DFT results

GGA-PBE predicts that rock salt lutetium monosulfide (-0.75% biaxial strain in the (001) plane) has a volume of 19.3 Å³ per atom. As measured, unstrained LuS (Fm-3m) has a volume of 19.12 Å³/atom (diffraction).

PBEsol+D3 gives hawleyite (cadmium sulfide) a volume of 24.3 Å³ per atom. Experiment gives CdS (F-43m) a volume of 24.81 Å³/atom (diffraction).